First-principles data

| crystal | space group | system | method | remark | result | experiment |
|---|---|---|---|---|---|---|
| body-centered cubic Y | - | - | r2SCAN+rVV10 | - | volume 33 Å³ per atom | Y (P63/mmc): volume 33.01 Å³/atom (diffraction) |
| LT-ZrMo2O8 | - | - | r2SCAN meta-GGA | - | bulk modulus 58 GPa | ZrMo2O8 (ε): bulk modulus 74 GPa |
| monoclinic CaScO2Cl | C2/m | - | r2SCAN meta-GGA | - | density 2.92 g/cm³; energy above competing phases 21 meV/atom; cohesive energy 6.01 eV/atom | - |
| orthorhombic Mg2GeSiN4(010) slab | Pmn2_1 | - | r2SCAN+rVV10 | - | semilocal electron affinity 1.56 eV; semilocal ionisation energy 4.62 eV | - |
| ThTaN3 | Pm-3m | (210) surface | r2SCAN+rVV10 | perhaps lowered by a distortion | surface energy 1.1 J/m² | - |
| half-Heusler TiNiSn | - | - | HSE06 with spin-orbit coupling where it matters, averaged at 300 K, over all directions | - | mean hole mass in HSE06 1.27 mₑ | - |
| AlVW2O8 | P2/c | - | r2SCAN+U | the magnetic order is undecided | magnetic moment 0.0 μB per atom | - |
| rhombohedral Cu12Nb4Te15Se | R3m | - | HSEsol | - | magnetic moment 0.0 μB per atom | - |
| rhombohedral ThSc2Fe9(11-20) slab | R-3m | - | r2SCAN meta-GGA | - | surface energy 2.0 J/m² | - |
| orthorhombic CoIr5 | Cmmm | - | r2SCAN meta-GGA | - | bulk modulus 337 GPa | - |
| V2WRe | Fm-3m | (211) surface | r2SCAN meta-GGA | - | surface energy 3.6 J/m² | - |
| inverse spinel Zn2SnO4(101) slab | Imma | - | r2SCAN+rVV10 | - | surface energy 1.4 J/m² | - |